{"compound": "wolframite-type magnesium tungstate", "system": "Mg-site vanadium, 1/4 substitution", "method": "PBEsol", "net spin moment of the cell [μB]": 3, "largest spin moment on one atom [μB]": 2.089}
{"compound": "Na2LaSbTe2S2", "space_group": "P2/m", "method": "PET-OMAD-S (machine-learned potential)", "formation energy [eV/atom]": -1.01}
{"compound": "Cs2LiFeCl6", "system": "(110) film, about 14 Å thick", "method": "LDA", "remark": "not the ground state", "magnetic moment [μB/atom]": 0.50}
{"compound": "Hf3Zn3N", "space_group": "Fd-3m", "system": "S substituting for N, 1 in 4", "method": "r2SCAN", "lattice constant a [Å]": 12.09, "mean distance from the doped site to its 6 nearest neighbours [Å]": 2.421, "change in volume per atom [%]": 3.731}
{"compound": "AgMnSnSe4", "space_group": "Imma", "system": "neutral native Sn interstitial (Sn_i), 28-atom simulation cell", "method": "PBEsol", "density of states within about 0.4 eV of the Fermi level [states/eV per atom]": 0.343, "spin polarisation near the Fermi level [%]": 6.62, "net spin moment of the cell [μB]": 13.4, "largest spin moment on one atom [μB]": 3.585}
{"compound": "strontium hafnate", "space_group": "Cmcm", "system": "Sr-site Mg (Mg_Sr) (4-fold site), 25% Mg-doped", "measured": "undoped SrHfO3 (cubic perovskite, Pm-3m): band gap = 6.1 eV", "method": "DD-RSH-CAM", "computed widest gap near the Fermi level [eV]": 6.942, "computed gap between filled and empty levels [eV]": 6.942}
{"compound": "Nb4Mo", "space_group": "I4/m", "system": "(100) slab, film thickness 10.9 Å", "method": "optB88-vdW", "remark": "doubtful: it includes the strain energy of another functional's geometry", "surface energy [J/m2]": 2.80}
{"compound": "LaPdP", "space_group": "P6_3/mmc", "system": "Pd-site Ag (Ag_Pd), 1/8 substitution", "method": "r2SCAN", "lattice constant a [Å]": 4.274, "lattice constant c [Å]": 8.094, "mean distance from the doped site to its 3 nearest neighbours [Å]": 2.503, "change in volume per atom [%]": 0.974}
{"compound": "CoPt2Ni3", "space_group": "P-3m1", "system": "(10-10) slab, film thickness 6.8 Å", "method": "PBEsol", "surface energy [J/m2]": 2.25}
{"compound": "Ba2Pd4GaSb3", "space_group": "P-4m2", "system": "neutral vacant Ba site (Va_Ba), 30-atom simulation cell", "method": "r2SCAN", "density of states within about 0.4 eV of the Fermi level [states/eV per atom]": 0.521}
{"compound": "Mo2RuAl5", "space_group": "P4/mmm", "system": "neutral vacant Ru site (Va_Ru), 32-atom simulation cell", "method": "TPSS", "density of states within about 0.4 eV of the Fermi level [states/eV per atom]": 0.645}
{"compound": "Ta5WC6", "space_group": "C2/m", "method": "MACE-MPA-0 (machine-learned potential)", "formation energy [eV/atom]": -0.51}
{"compound": "LiScIrSb", "space_group": "F-43m", "system": "(110) slab, film thickness 4.5 Å", "method": "PBEsol", "work function [eV]": 2.78}
{"compound": "NiGaSi2O6", "space_group": "R3", "method": "LDA", "magnetic moment [μB/atom]": 0.12}
{"compound": "HgZn3STe3", "space_group": "Amm2", "system": "(010) slab, film thickness 17.0 Å", "method": "HSE06", "ionization potential [eV]": 5.71}
{"compound": "CsRbInBiI6", "space_group": "R3", "method": "LDA", "volume [Å³/atom]": 44.7}
{"compound": "cadmium hexafluorozirconate", "space_group": "Fm-3m", "system": "(001) slab, film thickness 16.9 Å", "method": "WC", "ionization potential [eV]": 9.62}
{"compound": "Sc4BiTe3", "space_group": "I4/mmm", "method": "LDA", "remark": "doubtful: it includes the strain energy of another functional's geometry", "formation energy [eV/atom]": -1.07}
{"compound": "TiPtAl", "space_group": "P6_3/mmc", "measured": "a = 4.393, c = 5.484 Å (single crystal, single-crystal X-ray diffraction)", "method": "r2SCAN", "lattice constant a [Å]": 4.408, "lattice constant c [Å]": 5.436}
{"compound": "PdAu4In2", "space_group": "Cmmm", "system": "In-site Cd (Cd_In), 1/8 substitution", "method": "MS-B86bl", "remark": "doubtful: it includes the strain energy of another functional's geometry", "substitution energy [eV]": 0.12}
{"compound": "BaAuO2", "space_group": "R-3m", "method": "PBEsol", "remark": "without LO-TO splitting", "highest zone-center phonon [cm-1]": 672}
{"compound": "gamma′-TaCo3", "system": "Ta-site W (W_Ta), 25% W-doped", "method": "PBEsol", "density of states within about 0.4 eV of the Fermi level [states/eV per atom]": 0.972}
{"compound": "α-zinc orthovanadate", "system": "vanadium-site Te (Te_V), 1/4 substitution", "measured": "undoped Zn3V2O8 (Cmce): band gap = 2.96 eV (powder, UV-vis absorption edge with integrating sphere)", "method": "PBEsol", "remark": "doubtful", "computed widest gap near the Fermi level [eV]": 1.371}
{"compound": "Cu3P2O8", "space_group": "R3", "system": "P-site Sb (Sb_P) (site 2 of 2), 1/4 substitution", "method": "r2SCAN", "remark": "not the ground state", "net spin moment of the cell [μB]": 6, "largest spin moment on one atom [μB]": 0.698}